compound; symmetry; system; theory; remark; computed bandgap [eV]; experiment
Ce2NbO8V; I-4; -; optB88-vdW; -; 0.00; -
Al2PAs; R3m; -; GW (G₀W₀@PBE); -; 2.08; -
RbYMo2O6; P4/mmm; -; HSE06 hybrid DFT; -; 0.00; -
beta-Li3N; P6_3/mmc; +2.25% biaxial strain in the (10-10) plane, other dimensions held; GW (G₀W₀@PBE); -; 2.18; unstrained Li3N (hexagonal alpha-Li3N, P6/mmm): band gap 2.18 eV (single crystal, optical measurement)
B2P3SbSc2; Fmm2; -; DFT (PBEsol); -; 0.00; -
TlI; P63/mmc; -; HSE06 hybrid DFT; -; 3.25; TlI (Cmcm): band gap 2.8 eV
ClO4Y3; P4/mmm; -; DFT (PBE); -; 1.55; -
H4K2Mg; I4/mmm; +3.6% biaxial strain in the (001) plane; LDA (VWN); -; 3.06; -
CdCu2Pb; Fm-3m; -; DFT (PBEsol); -; 0.00; -
Mg3Sb2; Pn-3m; -; DFT-LDA; -; 0.33; Mg3Sb2 (hexagonal, P-3m1): band gap 0.82 eV
K4Cl3Br; R-3m; +2% biaxial strain in the (0001) plane; HSE06 hybrid DFT; -; 5.92; -
rutile HfO2; P4_2/mnm; +2% uniaxial strain along [110]; HSE06@PBE; -; 5.75; unstrained HfO2 (monoclinic, P21/c): band gap 5.7 eV
GeHfO8Zr2; Pmm2; -; HSE06 hybrid DFT; -; 2.28; -
AgCrTe2; R3m; +3% biaxial strain in the (0001) plane, other dimensions held; r2SCAN+rVV10; -; 0.00; -
AlGaN2; P3m1; +2.4% biaxial strain in the (0001) plane; GW (G₀W₀@PBE); -; 3.90; -
HfO8Si3; P2; -0.75% biaxial strain in the (001) plane; HSE06@PBE; -; 6.68; -
O6Pb2SnTi; Amm2; -; HSE06 hybrid DFT; -; 3.18; -
AuO2; Fm-3m; -; WC; -; 0.00; -
S2Sb6Se3Te4; Cm; -; HSE06 hybrid DFT; doubtful: the gap is so narrow that the bands may be crossed or inverted; 0.03; -
ZrO2; P42/nmc; +3.6% uniaxial strain along [110], other dimensions held; HSE06 hybrid DFT; -; 5.33; unstrained ZrO2 (tetragonal, P42/nmc): band gap 5.8 eV
Ga2NSb; R3m; -; PBE+SOC; -; 0.00; -
Sc2Ge2Se2S3; P3m1; -; HSE06 hybrid DFT; -; 1.32; -
CuInSn; I4mm; -; r2SCAN+rVV10; -; 0.00; -
Ga6N5P; Cm; -; DFT (PBE); -; 0.00; -
CoIn3Lu2; P6_3/mmc; spins ferromagnetic; DFT-LDA; -; 0.00; -
BaBr6Cs2Pb; P4/mmm; -; PBE+D3; -; 2.25; -
Cl3CoCs; P6_3/mmc; -; DFT (PBEsol); -; 0.00; -
MnTe; Cmcm; -1.2% uniaxial strain along [010]; DFT (PBEsol); -; 0.00; unstrained MnTe (NiAs type, P63/mmc): band gap 1.27 eV
Cs2KInI6; Fm-3m; -; PBE0@PBE; -; 2.91; -
vacancy-ordered double perovskite Cl6Cs2Te; Fm-3m; -2.4% uniaxial strain along [110], other dimensions held; DFT (PBE); -; 2.69; unstrained Cl6Cs2Te (Fm-3m): optical gap 2.51 eV (powder, optical absorption edge)
Ge2HfO8Sn; Cmmm; -; SCAN; -; 2.43; -
Al2Se2Te; R3m; on the lattice of Ga2Se2Te; rev-vdW-DF2; -; 0.00; -